DFT results

With isotropic Eliashberg theory in r2SCAN, we obtain for monoclinic TaTi$_5$N$_6$ (C2/m, No. 12) an isotropic Eliashberg T$_c$ of 18.0 K.
Calculations on NaCl-type LaO with isotropic Eliashberg theory in PBEsol yield an isotropic Eliashberg T$_c$ of 2.7 K.
With isotropic Eliashberg theory in r2SCAN, we obtain for ScRuSi (P-62m) an isotropic Eliashberg T$_c$ of 0.0 K. In experiments on ScRuSi (Pnma), the superconducting temperature is 2.35 K (with a transition spread from 2.0 to 2.9 K, from the heat capacity's jump, on a polycrystal).
Calculations on BaCd4Ge2 (P42/mnm) (spin-orbit: if heavy) with isotropic Eliashberg theory in r2SCAN yield an isotropic Eliashberg T$_c$ of 3.3 K.
Calculations on Ti3VC4 (Cmmm) with isotropic Eliashberg theory in r2SCAN yield an isotropic Eliashberg T$_c$ of 2.7 K.
With isotropic Eliashberg theory in r2SCAN, we obtain for hexagonal Ga$_5$Sr (P6/mmm, No. 191) an isotropic Eliashberg T$_c$ of 8.7 K.
Calculations on Ti6AlGe (P-6m2) with isotropic Eliashberg theory in r2SCAN yield an isotropic Eliashberg T$_c$ of 1.0 K.
With isotropic Eliashberg theory in r2SCAN, we obtain for La6ZnSi2 (Immm) an isotropic Eliashberg T$_c$ of 1.0 K.
Calculations on rhombohedral VTaC$_2$ (R$\bar{3}$m, No. 166) with isotropic Eliashberg theory in PBEsol yield an isotropic Eliashberg T$_c$ of 7.8 K.
With isotropic Eliashberg theory in r2SCAN, we obtain for orthorhombic Ga$_2$CoLa$_5$ (Pbam, No. 55) an isotropic Eliashberg T$_c$ of 4.3 K.
With isotropic Eliashberg theory in r2SCAN, we obtain for rhombohedral Rh$_4$Sc$_3$Li (R$\bar{3}$m, No. 166) an isotropic Eliashberg T$_c$ of 0.0 K.
Calculations on rhombohedral AlAg$_3$ (R3, No. 146) with isotropic Eliashberg theory in r2SCAN yield an isotropic Eliashberg T$_c$ of 0.0 K.
Calculations on trigonal SnGa$_3$Sr$_2$ (P3m1, No. 156) (spin-orbit: if heavy) with Eliashberg theory (on r2SCAN's linear response, with PBEsol's spin-orbit correction) yield an isotropic Eliashberg T$_c$ of 0.0 K, a superconducting transition temperature from anisotropic Eliashberg theory in r2SCAN, including any correction for spin-orbit coupling of 0.0 K, an electron-phonon interaction constant λ of 0.28, a r2SCAN logarithmically averaged phonon energy ħω_log, with the spin-orbit coupling correction if any of 11.6 meV, a γ (r2SCAN, with SOC correction if any) of 4.38 mJ/(mol K²) and a λ⟨ω²⟩ (r2SCAN, with any SOC correction) of 57 meV².
With isotropic Eliashberg theory in r2SCAN, we obtain for hexagonal Ti$_3$ZnN$_2$ (P6$_3$/mmc, No. 194) an isotropic Eliashberg T$_c$ of 0.3 K.
Calculations on rhombohedral In$_3$SiO$_6$ (R$\bar{3}$, No. 148) with isotropic Eliashberg theory in PBEsol yield an isotropic Eliashberg T$_c$ of 2.8 K.
With isotropic Eliashberg theory in PBEsol, we obtain for monoclinic In$_3$Se$_2$S$_2$ (C2/m, No. 12) an isotropic Eliashberg T$_c$ of 0.6 K.
With isotropic Eliashberg theory in PBEsol, we obtain for trigonal Sc$_2$MgS$_3$ (P$\bar{3}$m1, No. 164) an isotropic Eliashberg T$_c$ of 0.9 K.
With isotropic Eliashberg theory in r2SCAN, we obtain for tetragonal Mo$_5$B$_3$ (I4/mcm, No. 140) an isotropic Eliashberg T$_c$ of 6.9 K.
Calculations on Sc5Zr3N8 (R-3m) with isotropic Eliashberg theory in r2SCAN yield an isotropic Eliashberg T$_c$ of 0.4 K.
With isotropic Eliashberg theory in r2SCAN, we obtain for tetragonal Al$_8$Pd$_4$Sr (I4/mmm, No. 139) an isotropic Eliashberg T$_c$ of 0.0 K.
With isotropic Eliashberg theory in PBEsol, we obtain for orthorhombic Pt$_2$Mo (Immm, No. 71) an isotropic Eliashberg T$_c$ of 0.8 K.
With isotropic Eliashberg theory in r2SCAN, we obtain for monoclinic Mo$_2$Zr$_2$C$_3$ (C2/m, No. 12) an isotropic Eliashberg T$_c$ of 1.9 K.
Calculations on tetragonal Al$_3$MgLa (I4mm, No. 107) (spin-orbit: if heavy) with isotropic Eliashberg theory in r2SCAN yield an isotropic Eliashberg T$_c$ of 0.0 K.
With isotropic Eliashberg theory in r2SCAN, we obtain for Ca2Rh3Ge (R-3m) an isotropic Eliashberg T$_c$ of 0.2 K.
Calculations on Sc2AlSi2 (P4/mbm) with isotropic Eliashberg theory in r2SCAN yield an isotropic Eliashberg T$_c$ of 0.0 K.
Calculations on orthorhombic Sc$_4$BS$_3$ (Cmmm, No. 65) with isotropic Eliashberg theory in r2SCAN yield an isotropic Eliashberg T$_c$ of 0.0 K.
With isotropic Eliashberg theory in PBEsol, we obtain for ScTi2Al5 (P4/mmm) an isotropic Eliashberg T$_c$ of 0.0 K.
Calculations on monoclinic InMg$_8$ (C2/m, No. 12) (spin-orbit: if heavy) with isotropic Eliashberg theory in r2SCAN yield an isotropic Eliashberg T$_c$ of 0.0 K.
With isotropic Eliashberg theory in r2SCAN, we obtain for monoclinic Ga$_3$AgCa$_2$ (Cm, No. 8) an isotropic Eliashberg T$_c$ of 0.4 K.
Calculations on tetragonal In$_2$CuY (I4/mmm, No. 139) with isotropic Eliashberg theory in r2SCAN yield an isotropic Eliashberg T$_c$ of 0.0 K.
Calculations on orthorhombic Nb$_4$SiC$_2$ (Cmcm, No. 63) with isotropic Eliashberg theory in r2SCAN yield an isotropic Eliashberg T$_c$ of 0.6 K.
With isotropic Eliashberg theory in r2SCAN, we obtain for tetragonal Zr$_2$YN$_3$ (I4/mmm, No. 139) an isotropic Eliashberg T$_c$ of 8.2 K.